compound  space group  case  functional  remark  result  experiment
β-BeI2  -  -  revPBE+D3  -  unit-cell parameter a 11.718 Å; c 21.589 Å  a = 12.19, c = 21.325 Å (diffraction)
BaDy2CuO5  Pnma  -  r²SCAN+U  in its own antiferromagnetic order; 4f moments left out  net spin moment 0.00 μB/atom  -
Eu2O6S  C2/c, No. 15  -  BEEF-vdW  -  V/N 13.2 Å³ per atom  volume = 12.36 Å³/atom (diffraction)
TlCl  Pm-3m, No. 221  -  BLYP  -  ε∞ 4.53  electronic permittivity = 5.1 (table mostly at 300 K)
cubic Laves phase Ir2Lu  -  -  B3LYP  -  unit-cell parameter a 7.555 Å  a = 7.443 Å (diffraction)
rock-salt GeTe  -  -  PBE+D3  -  formation energy from the elements -0.10 eV/atom  GeTe (R3m): formation enthalpy = -7.8 kcal/mol (298 K)
cubic FeGe  -  -  vdW-DF2  -  formation energy from the elements 0.21 eV/atom  -
clinopyroxene CrLiGe2O6  P2_1/c, No. 14  -  LAK  -  Cr spin magnetic moment ms 2.41 Bohr magnetons  ordered moment = 2.33 μB (monoclinic pyroxene, low-temperature, powder, for Cr, neutron diffraction)
triclinic WCuO4  -  -  LAK  -  V/N 11.5 Å³ per atom  volume = 11.02 Å³/atom (diffraction)
TbMnO3  Pnma  -  PBE+U  the highest of several in any direction  Γ-point LO phonon wavenumber 637 cm⁻¹  -
tetragonal GaAgS2  -  -  SCAN  -  computed lowest direct bandgap 1.48 eV  band gap = 2.7 eV
inyoite (CaB3O3(OH)5·4H2O)  -  -  r²SCAN+D3  -  unit-cell parameter a 8.263 Å; cell length b 11.927 Å; c 10.512 Å; unit cell parameter beta 114.36 deg  -
Ag8GeS6  Pna21  -  PBEsol  it relaxed far from the starting structure  V/N 19.2 Å³ per atom  volume = 19.99 Å³/atom (diffraction)
AgTe  Pnma, No. 62  -  r²SCAN-L  -  V/N 27.2 Å³ per atom  volume = 25.74 Å³/atom (diffraction)
NaInSe2  R-3m  on the r2SCAN structure  G₀W₀@PBE  -  computed lowest direct bandgap 2.18 eV  -
spinel CdIn2O4  Fd-3m  on the r2SCAN structure  LAK  -  computed lowest direct bandgap 1.85 eV  -
fct PtFe  -  -  MACE-MPA-0 (a learned potential that was trained on PBE), at its own relaxed structure and not DFT's  -  V/N 14.1 Å³ per atom  volume = 13.70 Å³/atom (diffraction)
A15 Mo3Ga  Pm-3n  -  PBE  -  unit-cell parameter a 4.964 Å  a = 4.932 Å (cubic)
cubic CdS  F-43m, No. 216  -  LAK  -  bulk modulus B 58 GPa  CdS (P63mc): bulk modulus = 62 GPa
RbC8  Fddd, No. 70  -  r²SCAN+rVV10  -  formation energy from the elements -0.06 eV/atom  formation enthalpy = -47.8 kJ/mol
Pb2O3  P2_1/c, No. 14  -  HSE06  -  unit-cell parameter a 7.603 Å; cell length b 5.641 Å; c 7.865 Å; unit cell parameter beta 112.90 deg  -
spinel Ga2ZnO4  Fd-3m, No. 227  -  r²SCAN+rVV10  -  shear modulus (isotropic average) 87.1 GPa; isotropic Young's modulus 229 GPa; Poisson's ratio (polycrystalline average) 0.312; c11 276 GPa; c12 166 GPa; c13 166 GPa  Young's modulus = 227 GPa (polycrystal)
cubic Na2S  -  -  vdW-DF2  -  shear modulus (isotropic average) 18.5 GPa; isotropic Young's modulus 45.6 GPa; Poisson's ratio (polycrystalline average) 0.233; c11 54.1 GPa; c12 15.6 GPa; c13 15.6 GPa  C11 = 81.4 GPa (antifluorite), C12 = 33.4 GPa (antifluorite)
Bi7O5F11  C2, No. 5  on the r2SCAN structure  mTASK  -  computed bandgap 5.84 eV  band gap = 4.05 eV (UV-vis diffuse reflectance)
tetragonal PtS  -  -  r²SCANh  -  unit-cell parameter a 3.493 Å; c 6.088 Å  a = 3.477 Å (tetragonal)
ZrCl3  P63/mcm  -  PBEsol  -  formation energy from the elements -1.83 eV/atom  ZrCl3 (trigonal, P-3m1): formation enthalpy = -714.2 kJ/mol, or -1.851 eV/atom (298 K)
CsBi3Se5  Pnma  -  vdW-DF3-opt2  -  V/N 32.4 Å³ per atom  volume = 32.86 Å³/atom (293 K, diffraction)
RhLaO3  Pnma, No. 62  -  PBE+D3  -  unit-cell parameter a 5.809 Å; cell length b 7.883 Å; c 5.472 Å  a = 5.7, b = 7.897, c = 5.524 Å (294 K, diffraction, on the paper's own axes)
hexagonal perovskite Ta4Ba5O15  -  on the r2SCAN structure  QSGW with the vertex  -  computed lowest direct bandgap 5.93 eV  -
Ca10Ge16B6O51  Pba2, No. 32  on the r2SCAN structure  PBE0  -  computed bandgap 5.70 eV  -
CaCu5-type Ni5La  -  -  optB88-vdW  -  V/N 14.3 Å³ per atom  volume = 14.42 Å³/atom (diffraction)
WCoBa2O6  Fm-3m, No. 225  -  PBE+D3  in its own antiferromagnetic order  net spin moment 0.00 μB/atom  saturation moment per atom = 0.21 μB (in a saturating field, 1.6 K, pulsed-field magnetization)